First-principles data

crystal & space group & system & method & remark & result & measured \\
\hline
Sc2S3 & R-3m & - & MS2 & - & median energy of the optical transitions 4.981 eV & - \\
Ne & Im-3m & at 2 GPa & HSE06+D3 & doubtful: two programs disagree under rVV10 & lattice constant a 3.117 Å; mean distance to the nearest neighbour 2.699 Å; mean distance from the Ne site to its 8 nearest neighbours 2.699 Å & - \\
ZrSrN2 & I-42d & - & PBEsol & - & hole mass (harmonic mean over directions) 1.104 m_e & - \\
C6H2B2Cl2O4 & P-1 & at 6 GPa & HSE06+D3 & without LO-TO splitting & top optical phonon 3330 cm⁻¹ & - \\
InLi2NaF6 & R3 & - & evGW0@r2SCAN & - & calculated band gap 10.0 eV & - \\
CO2 & Pbcn & at 2 GPa & rVV10 & - & volume 12 Å³ per atom & CO2 (Pa-3) at ambient pressure: volume = 14.82 Å³/atom (150 K, diffraction) \\
Au2V & Cmcm & uniaxially strained by -3% along [100] & r²SCAN & - & net moment 0.0 μB per atom & - \\
Hf4N3 & C2/m & - & HSE06 & - & volume 13 Å³ per atom & - \\
C14H16Cu2N8S4 & P-1 & at 1 GPa & CHGNet 0.3.0+D3(BJ) (machine-learned potential) & - & volume 9 Å³ per atom & C14H16Cu2N8S4 (P-1) at ambient pressure: volume = 11.05 Å³/atom (100 K, diffraction) \\
ordered AlP0.5As0.5 & I-42d & - & PBEsol & - & volume 22 Å³ per atom & - \\
NiBaTe2O8 & R-3 & - & LDA & - & volume 13 Å³ per atom & - \\
Ge2Si11C & Imm2 & +1.6% biaxial strain in the (100) plane & MACE-MPA-0 (machine-learned potential) & - & volume 20 Å³ per atom & - \\